First-principles data

[PBE0+D4] cubic aluminum nitride (space group F4̄3m, No. 216), [001] axis strained uniaxially by -2%: computed smallest direct gap = 6.047 eV [experimental value: AlN (F-43m): smallest direct gap 5.93 eV (film, spectroscopic ellipsometry)]
[r2SCAN] Mn2SbNbO6 (space group Cmcm): maximum spin magnetic moment on a single atom = 4.500 μ_B
[PBEsol] tetragonal LuIn₂Si (space group P4/mmm, No. 123): avg. Fermi velocity vF = 7.476 10⁵ m/s, G_VRH = 32.12 GPa, Hill-averaged Young's modulus = 84.33 GPa, C11 = 117.2 GPa, C12 = 57.77 GPa, C13 = 56.73 GPa
[SCAN] ordered MoS₁.₅Se₀.₅, two-dimensional structure, uniaxial ε = -0.75% along the shortest lattice translation (remark: doubtful): CBM depth below vacuum = 4.10 eV